With DFT (PBE), we obtain for a monoclinic VMoGe$_4$(010) slab [P2$_1$/m, No. 11] (5.2-Å-thick slab) a density of states within about 0.2 eV of the Fermi energy of 0.951 states/eV per atom. With r2SCAN meta-GGA, we obtain for an orthorhombic Fe$_2$Ni(010) slab [Immm, No. 71] (6.8-Å-thick slab) a computed band gap of 0.00 eV. Calculations on SrPd4Pt [Cmmm] with DFT (PBEsol) yield a density of states within about 0.4 eV of the Fermi energy of 0.801 states/eV per atom and an E$_{mix}$ (ref. SrPt$_5$ and SrPd$_5$, both P6/mmm) of -15.93 meV atom⁻¹. Calculations on the (11-20) facet of rhombohedral TlVC2 [#160] (7.0 Å film) with DFT-LDA yield a computed E$_g$^dir of 0.378 eV. Calculations on the (100) facet of monoclinic Cs2PdI2F4 [#12] (4.4 Å film) with DFT (PBE) yield an E$_{vac}$ − E$_{VBM}$ of 5.32 eV. With PBE+D3(BJ), we obtain for a nanosheet of 1T-HfSe$_2$ [P$\bar{3}$m1, No. 164] (4 layers thick) a mean nearest-neighbor separation of 2.671 Å, a separation of the outermost nuclei along the surface normal of 21.43 Å and an avg. interlayer spacing of 6.084 Å. Calculations on CdHgTe2 [R3m] with CHGNet 0.3.0 (machine-learned potential) yield an atomic volume of 36.7 A^3/atom. As measured, TiO2 (rutile, P42/mnm) has an electron affinity of 4 eV. Calculations on a rutile TiO$_2$(110) slab (16.2-Å-thick slab) with rSCAN yield an E$_{vac}$ − E$_{CBM}$ of 5.68 eV. With DFT-LDA, we obtain for a tetragonal Mn$_2$Al$_5$(100) slab [P4/mbm, No. 127] (13.2-Å-thick slab) a density of states within about 0.2 eV of the Fermi energy of 0.550 states/eV per atom, a spin polarisation in the vicinity of the Fermi level of -25.47 % and a largest atomic spin magnetic moment of 3.218 Bohr magnetons. Calculations on a rhombohedral BeZn$_3$S$_3$Se(11$\bar{2}$0) slab [R3m, No. 160] (3.8-Å-thick slab) with PET-MAD-S 1.6 (machine-learned potential) yield a surface energy σ of 0.36 J/m^2. With PET-OMAD-S+D3(BJ) (machine-learned potential), we obtain for Na4SrCaV8O24 [P422] an atomic volume of 13.7 A^3/atom. Calculations on a (010) thin film of InI (ca. 12 Å thick, outermost indium exchanged for potassium) with DFT (PBEsol) yield an E$_{vac}$ − E$_{VBM}$ of 3.47 eV. Calculations on Mg8ZnCdO10 [C2/m] with SevenNet-0+D3(BJ) (machine-learned potential) yield a formation enthalpy of -2.52 eV/atom. Calculations on Sn2ZrGeSi4O16 [Fmmm] with DFT (PBEsol) yield an atomic volume of 9.9 A^3/atom. With HSE06@PBE, we obtain for the (010) surface of AlB2N3 [Cm] (4.0 Å film) a computed E$_g$^dir of 2.584 eV. With DFT-LDA, we obtain for a neutral As vacancy (site 2 of 3) in Al2AsP [P3m1] (48-atom cell) an average nearest-neighbor outward relaxation at the defect site of -0.232 Å and a maximum displacement of a host atom from its unrelaxed position of 0.363 Å. With DFT (PBEsol), we obtain for a trigonal MgZnO$_2$(11$\bar{2}$0) slab [P3m1, No. 156] (9.8-Å-thick slab) a surface energy σ of 1.25 J/m^2. Calculations on a neutral Ge monovacancy in trigonal Si$_3$GeSn$_2$ [P3m1, No. 156] (24-atom simulation cell) with DFT (PBE) (remark: doubtful) yield a density of states within about 0.4 eV of the Fermi energy of 0.295 states/eV per atom. With DFT (PBE), we obtain for tetragonal Ca$_3$PbF$_8$ [P4/mmm, No. 123] an a of 3.967 Å and a c-axis length of 11.39 Å. Calculations on tetragonal MnFeCo [I4mm, No. 107] with PET-OMat-S (machine-learned potential) yield a K$_0$ of 114 GPa. When CuI (F-43m) is measured, the volume is 29.08 Å³/atom (diffraction). Calculations on gamma-CuI with DFT (PBEsol) yield an atomic volume of 26.6 A^3/atom. With rVV10, we obtain for neutral interstitial Hg in montroydite (HgO) [Pnma, No. 62] (Hg-rich limit, 32-atom supercell) an E$_{form}$ of 2.28 eV. With DFT (PBEsol), we obtain for the (100) surface of ZrTiSi2 [Pmn21] (9.2 Å film) a work function of 3.74 eV. Calculations on a neutral Ge monovacancy (site 2 of 2) in monoclinic GeSi$_2$N$_4$ [Pm, No. 6] (28-atom simulation cell) with DFT (PBEsol) (remark: doubtful) yield a largest atomic spin magnetic moment of 0.678 Bohr magnetons.